{"compound": "diplatinum silicide", "space_group": "I4/mmm", "method": "r2SCAN", "ρ(300 K) [uOhm cm]": 4.2, "measured": "Pt2Si (I4/mmm): resistivity 35.2 μΩ cm (film, 295 K, four-point probe)"}
{"compound": "HfNb₂Mo₅", "space_group": "I4/mmm", "method": "r2SCAN", "ρ(300 K) [uOhm cm]": 5.8}
{"compound": "Ba₂Cu₃P", "space_group": "Pmm2", "system": "keeping the Ba₂Pd₃P lattice", "method": "r2SCAN", "ρ(300 K) [uOhm cm]": 45.4}
{"compound": "NbMo₂AlC₂", "space_group": "P6₃/mmc", "method": "PBEsol", "ρ(300 K) [uOhm cm]": 36.5}
{"compound": "PdNiIn₃", "space_group": "P3m1", "method": "PBEsol", "ρ(300 K) [uOhm cm]": 8.3}
{"compound": "ZrIr₂Ni", "space_group": "P4/mmm", "method": "PBEsol", "ρ(300 K) [uOhm cm]": 12.1}
{"compound": "Mo2N", "space_group": "P63/mmc", "method": "PBEsol", "ρ(300 K) [uOhm cm]": 28.8}
{"compound": "RuPt₂Zn", "space_group": "I-4m2", "method": "r2SCAN", "ρ(300 K) [uOhm cm]": 50.7}
{"compound": "PtCuAl", "space_group": "Ama2", "method": "PBEsol", "ρ(300 K) [uOhm cm]": 9.7}
{"compound": "Ta₃V₃CN₂", "space_group": "P3m1", "method": "r2SCAN", "ρ(300 K) [uOhm cm]": 29.4}
{"compound": "TaMoRu₃Ir₃", "space_group": "P-6m2", "method": "PBEsol", "ρ(300 K) [uOhm cm]": 20.1}
{"compound": "CaIn2Ge2", "space_group": "P-3m1", "method": "PBEsol", "ρ(300 K) [uOhm cm]": 39.9}
{"compound": "Au₃Ag", "space_group": "I4/mmm", "method": "PBEsol", "ρ(300 K) [uOhm cm]": 2.8}
{"compound": "AgY₂", "space_group": "P4/mmm", "method": "PBEsol", "ρ(300 K) [uOhm cm]": 42.0}
{"compound": "SrGe3Si", "space_group": "I4mm", "method": "r2SCAN", "ρ(300 K) [uOhm cm]": 20.2}
{"compound": "CuAl", "space_group": "Pm", "method": "r2SCAN", "ρ(300 K) [uOhm cm]": 9.0, "measured": "CuAl (C2/m): resistivity 8.7 μΩ cm (295 K)"}
{"compound": "TiCu₃Zn₄", "space_group": "P4/mmm", "method": "PBEsol", "ρ(300 K) [uOhm cm]": 22.5}
{"compound": "ScNiCu", "space_group": "Cmcm", "method": "r2SCAN", "ρ(300 K) [uOhm cm]": 20.6}
{"compound": "YCdSi", "space_group": "P-62m", "system": "keeping the YAgSi lattice", "method": "r2SCAN", "ρ(300 K) [uOhm cm]": 86.7}
{"compound": "Mo4GaGe", "space_group": "P4/mmm", "method": "PBEsol", "ρ(300 K) [uOhm cm]": 42.9}
{"compound": "BaTi₂N₃", "space_group": "Immm", "method": "PBEsol", "ρ(300 K) [uOhm cm]": 45.0}
{"compound": "ScW", "space_group": "P4/nmm", "method": "r2SCAN", "ρ(300 K) [uOhm cm]": 21.7}
{"compound": "SrRhNi", "space_group": "Imma", "system": "keeping the CaRhNi lattice", "method": "PBEsol", "ρ(300 K) [uOhm cm]": 19.4}
{"compound": "Mo4GeSi7", "space_group": "Pmm2", "method": "PBEsol", "ρ(300 K) [uOhm cm]": 16.8}